Q: What does LDA give for a two-dimensional crystal of 2H-VS2 (5L)?
A: The calculated band-gap energy is 0.00 eV.

Q: What does vdW-DF-cx give for the (010) facet of cesium potassium rubidium sulfide (Cs2KRbS6) (space group Cm) (15.3 Å thick film)?
A: The calculated band-gap energy is 1.46 eV.

Q: What does PBE0@PBE give for the (11-20) facet of Zn2Mg2S3Se (space group P3m1) (3.9 Å thick film)?
A: The calculated band-gap energy is 4.72 eV.

Q: What does r²SCAN give for the (001) facet of rutile ZnF2 (7.8 Å thick film)?
A: The calculated band-gap energy is 4.18 eV.
Measurements on bulk ZnF2 (P42/mnm) find a band gap of 7.0 eV.

Task: estimate the PBEsol result for the (100) facet of zirconium titanium oxide (ZrTiO4) (space group I-4m2) (5.9 Å thick film).
Answer: calculated band-gap energy 2.56 eV
In the lab, bulk ZrTiO4 (alloy, Pbcn) shows a band gap of 3.65 eV (diffuse reflectance at room temperature).

Task: estimate the HSE06@PBE result for ZnGeN2 (space group P2_1/c).
Answer: calculated band-gap energy 2.93 eV
In the lab, ZnGeN2 (Pna21) shows a band gap of 3.3 eV (approximate value).

Task: estimate the HSE06 result for the (11-20) surface of Cu2InScO4 (space group P-3m1) (4.9 Å film).
Answer: calculated band-gap energy 1.63 eV

Task: estimate the PBEsol result for the (10-10) surface of V2C (space group P-3m1) (7.5 Å film).
Answer: calculated band-gap energy 0.00 eV
Experiment gives bulk VC0.5 (alloy, orthorhombic, Pbcn) a band gap of 0 eV (a metal, no gap).

Task: estimate the mBJ result for Hf2PbSiO8 (space group I-4m2).
Answer: calculated band-gap energy 3.43 eV

Task: estimate the r2SCAN+D3(BJ)-ATM result for the (10-10) surface of MgAu2Al (space group P63/mmc) (7.6 Å film).
Answer: calculated band-gap energy 0.00 eV

Q: What does HSE06@PBE give for AlIn2GaN4 (space group P-42m)?
A: The calculated band-gap energy is 1.85 eV.

Q: What does HSE06@PBE give for the (11-20) surface of anti-CdCl2-type Cs2O (space group R-3m) (10.3 Å film)?
A: The calculated band-gap energy is 2.06 eV.
As measured, Cs2O (R-3m) has a band gap of 2.0 eV (n-type).